Experiment gives VO2 (C2/m) a volume of 11.42 Å³/atom (diffraction). r2SCAN+U predicts that M2-phase VO$_2$ has a volume of 9.9 Å³ per atom. r2SCAN+U gives monoclinic LiFeP$_2$O$_7$ (P2$_1$, no. 4) a density of 3.05 g/cm³ and an energy above competing phases of -26 meV/atom. r²SCAN gives orthorhombic Ba$_2$ReO$_3$N (Cmcm, no. 63) a shear modulus of 59 GPa and a Young's modulus of 153 GPa. r²SCAN predicts that cubic RbBaAs (F$\bar{4}$3m, no. 216) has a formation energy of -0.90 eV per atom. r²SCAN gives monoclinic Cr$_6$Pt (C2/m, no. 12) a density of 8.94 g/cm³, an energy above competing phases of 29 meV/atom, a cohesive energy of 3.91 eV/atom and a states at Fermi level of 0.29 per eV per atom. HSE06 predicts that orthorhombic Cr$_6$Se$_2$S$_7$ (Pca2$_1$, no. 29) has a calculated band gap of 1.05 eV. r²SCAN predicts that cubic Ba$_4$TiTa$_3$O$_{12}$ (Im$\bar{3}$m, no. 229) has a density of 8.16 g/cm³, an energy above competing phases of 17 meV/atom, a cohesive energy of 6.78 eV/atom and a states at Fermi level of 0.21 per eV per atom. r2SCAN+U+rVV10 predicts that triclinic FeZrF$_7$ (P$\bar{1}$, no. 2) has a density of 4.18 g/cm³ and an energy above competing phases of 20 meV/atom. r2SCAN with the coupling to phonons gives hexagonal Ru$_7$B$_3$ (P6$_3$mc, no. 186) a Sommerfeld coefficient γ in r2SCAN of 43.51 mJ/(mol K²). r²SCAN predicts that the (001) face of monoclinic K$_8$Ag$_2$MoS$_8$ (Cc, no. 9) has a surface energy of 0.20 J/m². r²SCAN predicts that monoclinic GaHf$_2$O$_4$ (Cm, no. 8) has a net magnetic moment of 0.00 μB per atom. r²SCAN gives SrYSnSb3 (P3m1) a volume of 32.4 Å³ per atom. r2SCAN+rVV10 predicts that tetragonal TlCu$_2$AsS$_4$ (I$\bar{4}$2m, no. 121) has a formation energy of -0.20 eV per atom. r2SCAN+rVV10 predicts that trigonal PtSiSb$_2$ (P3$_1$, no. 144) has a density of 8.41 g/cm³, an energy above competing phases of 68 meV/atom, a cohesive energy of 4.46 eV/atom and a states at Fermi level of 0.01 per eV per atom. r²SCAN predicts that InGe (P-4m2) has a volume of 24.8 Å³ per atom. r2SCAN+rVV10 gives AgAuF2 (R-3m) a formation energy of -0.93 eV per atom. r2SCAN+rVV10 predicts that YBiCoS5 (P-1) (no spin) has a density of 5.16 g/cm³, a cohesive energy of 4.42 eV/atom and a states at Fermi level of 0.205 per eV per atom. r2SCAN+rVV10 predicts that rhombohedral AlZr$_2$Se$_6$ (R$\bar{3}$m, no. 166) has a net magnetic moment of 0.00 μB per atom. r2SCAN+rVV10 predicts that orthorhombic ScTi$_3$N$_5$ (Cmcm, no. 63) has a calculated band gap of 0.00 eV. r2SCAN+rVV10 gives triclinic NiAgZnBi$_2$ (P1, no. 1) a volume of 22.8 Å³ per atom. r2SCAN+U predicts that rhombohedral ScCr$_2$W$_2$O$_3$F$_9$ (R32, no. 155) has a density of 5.43 g/cm³ and an energy above competing phases of 225 meV/atom. PBEsol+DMFT at 600 K with a fixed double counting gives orthorhombic Co$_7$Pt$_2$B (Cmcm, no. 63) (double counting: fixed, bands: pbesol, kelvin: 600) a magnetic ions' share of the states at the poorer edge of the gap by DMFT, taken as 0 if there is no gap or a wide band sets it of 0.00 % and a mean lasting moment of the Co atoms by DMFT of 1.02 μB. r²SCAN gives La3ScGe3 (C2) a formation energy of -0.89 eV per atom. r2SCAN+rVV10 gives monoclinic GeV$_2$S$_5$ (C2/m, no. 12) a net magnetic moment of 0.00 μB per atom.